| crystal | space group | system | theory | remark | total magnetic moment per atom [μ_B/atom] | measured |
|---|---|---|---|---|---|---|
| PtCuO4 | I41md | - | DFT-LDA | - | 0.01 | - |
| tetragonal Cs2NaVClF5 | I4mm | AFM stacking of FM (110) layers | DFT (PBEsol) | - | 0.00 | - |
| CoNiPt2 | P-6m2 | - | DFT (PBEsol) | doubtful: two programs disagree under PBEsol | 0.82 | - |
| tetragonal Fe4Ge | I4/m | parallel spins | hybrid DFT (HSE06) | - | 2.19 | - |
| HfNi4P2 | P42/mnm | - | DFT (PBE) | - | 0.00 | - |
| VS3 | P-1 | - | r2SCAN+D3(BJ) | - | 0.00 | - |
| orthorhombic MnFeCo2Ni4 | Pmm2 | (001) plane strained biaxially by -4.5% | DFT (PBEsol) | - | 1.30 | - |
| monoclinic CrAsS2 | C2/m | same cell size and shape as CrSbS2 | hybrid DFT (HSE06) | - | 0.00 | - |
| Y2FeC | Immm | spins alternating (001) planes | AM05 | - | 0.00 | - |
| NpH3 | P-3m1 | +3.6% biaxial strain in the (0001) plane, other dimensions held | DFT (r2SCAN) | - | 0.00 | - |
| Ti3SnO | Pm-3m | - | rVV10+SOC | - | 0.39 | - |
| orthorhombic TiVCr2N4 | Pmm2 | at a pressure of 3 GPa | hybrid DFT (HSE06) | doubtful | 0.38 | - |
| RuCo5Cu2 | Immm | - | OFR2 | - | 1.19 | - |
| cubic MnRhZn6 | Fm-3m | - | DFT (r2SCAN) | - | 0.37 | - |
| hexagonal UCoGa | P-62m | - | DFT (r2SCAN) | doubtful | 0.53 | saturation moment per atom 0.1867 μB (1.8 K, spontaneous magnetisation along c) |
| fct CoPt | - | - | DFT-LDA | - | 1.02 | net moment 1.2 μB/atom |
| Re3FeCo4 | I4/mmm | - | DFT (r2SCAN) | doubtful | 0.00 | - |
| MoFeIrGe | F-43m | - | OFR2 | not the ground state | 0.68 | - |
| rhombohedral Fe2AsI | R3m | - | SCAN | - | 1.34 | - |
| tetragonal FeCo5Ge2 | I4/mmm | - | DFT (r2SCAN) | - | 1.38 | - |
| trigonal AcFeO6I | P312 | - | MGGAC | - | 0.44 | - |
| tetragonal MnAu4In3 | I4/mmm | - | OFR2 | - | 0.51 | - |
| cubic TiCoPtAl | F-43m | under uniaxial strain of +2.4% in the [001] direction | DFT (PBEsol) | - | 0.35 | - |
| MnRu2Co3 | C2/m | on the lattice of MnFe2Co3 | DFT (r2SCAN) | - | 1.83 | - |